Computed values

We ran TPSS on Pd6InSb in #123 (remark: doubtful: it includes the strain energy of another functional's geometry) and found that its enthalpy of formation is -0.5 eV per atom.

When Cu2ZnSnS4 in Ama2 is calculated with MACE-MPA-0 (machine-learned potential), the enthalpy of formation is -0.5 eV per atom. Experimentally, Cu2ZnSnS4 (I-4) has a formation enthalpy of -468 kJ/mol (at 298 K, by reaction calorimetry from simple sulphides).

When Mg2Ag3Cd3 in #187 is calculated with r²SCAN+rVV10 (remark: doubtful: it includes the strain energy of another functional's geometry), the enthalpy of formation is -0.1 eV per atom.

We ran GGA-PBEsol on TiNb3CN3 in #156 and found that its enthalpy of formation is -1.2 eV per atom.

When SnRe2S5Te in #156 is calculated with RPA@r²SCAN, the enthalpy of formation is -0.2 eV per atom.

When CH3BrClF in Pnma is calculated with HSE06+D3(BJ), the enthalpy of formation is -0.4 eV per atom.

We ran LDA on Ta2MoS2Se4 in #156 (remark: doubtful: it includes the strain energy of another functional's geometry) and found that its enthalpy of formation is -0.9 eV per atom.

We ran HSE06 on cobalt disilicide in #58 (remark: doubtful: it includes the strain energy of another functional's geometry) and found that its enthalpy of formation is -0.1 eV per atom. In experiments on CoSi2 (Fm-3m), the formation enthalpy is -24.6 kcal/mol (298 K).

We ran LDA on calcium zirconate in #167 (remark: doubtful: it includes the strain energy of another functional's geometry) and found that its enthalpy of formation is -3.7 eV per atom. Measurements on CaZrO3 (Pnma) find a formation enthalpy of -1766.9 kJ/mol, or -3.6625 eV/atom (298 K).

We ran HSE06 on Lu8AsP3Sb4 in #139 (remark: doubtful: it includes the strain energy of another functional's geometry) and found that its enthalpy of formation is -1.4 eV per atom.

We ran PET-MAD-S 1.6 (machine-learned potential) on Ta5Al3 in #140 and found that its enthalpy of formation is -0.3 eV per atom.

When SrAg3Al2 in #191 is calculated with r²SCAN, the enthalpy of formation is -0.2 eV per atom.

When TiReTe4 in #59 is calculated with PET-OMat-S (machine-learned potential) (remark: doubtful: it includes the strain energy of another functional's geometry), the enthalpy of formation is -0.3 eV per atom.

We ran TM on Sn3Zn2CdSe3Te3 in #157 (remark: doubtful: it includes the strain energy of another functional's geometry) and found that its enthalpy of formation is -0.4 eV per atom.

When Hf6CoS2 in #189 is calculated with r²SCAN, the enthalpy of formation is -0.7 eV per atom.

We ran rev-vdW-DF2 on Ti3ReSe8 in #164 and found that its enthalpy of formation is -0.9 eV per atom.

When BaCd2 in #74 is calculated with r²SCAN, the enthalpy of formation is -0.4 eV per atom.

When VNi8 in #139 is calculated with rev-vdW-DF2 (remark: doubtful: it includes the strain energy of another functional's geometry), the enthalpy of formation is -0.1 eV per atom.

We ran MACE-MPA-0 (machine-learned potential) on InLiO2 in #194 and found that its enthalpy of formation is -1.8 eV per atom.

When W3TiS6Te2 in Imm2 is calculated with r²SCAN (remark: doubtful: it includes the strain energy of another functional's geometry), the enthalpy of formation is -0.8 eV per atom.

We ran HSE06 on ZrGa in #63 and found that its enthalpy of formation is -0.7 eV per atom.

We ran HSE06 on ZnAlNO in #26 and found that its enthalpy of formation is -1.6 eV per atom.

We ran PET-OMat-S (machine-learned potential) on Al2NAs in #166 and found that its enthalpy of formation is -0.2 eV per atom.

When Sn2P3O10 in #8 is calculated with MACE-MPA-0 (machine-learned potential) (remark: doubtful: it relaxed to a cell whose proportions differ from the given one's by over 8%), the enthalpy of formation is -2.1 eV per atom.

When CrRu8 in I4/mmm is calculated with PET-OMat-S (machine-learned potential), the enthalpy of formation is 0.1 eV per atom.

We ran GGA-PBEsol on Co2InGe in #225 and found that its enthalpy of formation is 0.0 eV per atom.

We ran BLYP on Nb2MoN3 in #139 (remark: doubtful: it includes the strain energy of another functional's geometry) and found that its enthalpy of formation is -0.5 eV per atom.

We ran PET-OMat-S (machine-learned potential) on IrCoZnGa in #216 and found that its enthalpy of formation is -0.2 eV per atom.

We ran rev-vdW-DF2 on SnGe2Te3 in #11 and found that its enthalpy of formation is -0.1 eV per atom.

We ran GGA-PBEsol on AgCuHgZrS4 in #82 and found that its enthalpy of formation is -0.6 eV per atom.

When Mg2SiGe2 in R3m is calculated with r²SCAN, the enthalpy of formation is 0.3 eV per atom.

When Al2SSeTe in #1 (ordered P1 structure with 62% unlike-atom pairs) is calculated with GGA-PBEsol (remark: doubtful: it relaxed to a cell whose proportions differ from the given one's by over 8%), the enthalpy of formation is -0.7 eV per atom.